Computed values

La$_{8}$P$_{4}$Se$_{3}$ in C2/m
functional: PET-OMat-S (machine-learned potential)
formation energy per atom: -1.68 eV per atom

PtCu$_{3}$ in I4/mmm
functional: MACE-MPA-0 (machine-learned potential)
formation energy per atom: -0.13 eV per atom
observed: PtCu3 (Pm-3m): formation enthalpy = -43.19 kJ/mol (powder, direct synthesis calorimetry)

Sr$_{4}$TaSbN$_{2}$O$_{6}$ in Amm2
functional: DFT-LDA
remark: doubtful: it includes the strain energy of another functional's geometry
formation energy per atom: -2.65 eV per atom

Pb$_{2}$CdSSe$_{2}$ in I4mm
functional: mBEEF
remark: doubtful: it includes the strain energy of another functional's geometry
formation energy per atom: -0.51 eV per atom